We ran r²SCAN on Hf3GeO8 [P-43m] and found that its mean atomic volume is 10.7 Å³ per atom. We ran r²SCAN on LiSr3NbO6 [R-3c] and found that its mean atomic volume is 14.1 Å³ per atom. When Hg3Se2S [Cc] is calculated with r2SCAN+rVV10, the mean atomic volume is 27.8 Å³ per atom. When MnIr (P4/mmm) is measured, the volume is 13.53 Å³/atom (diffraction). We ran r²SCAN on L10 MnIr [P4/mmm] and found that its mean atomic volume is 13.6 Å³ per atom.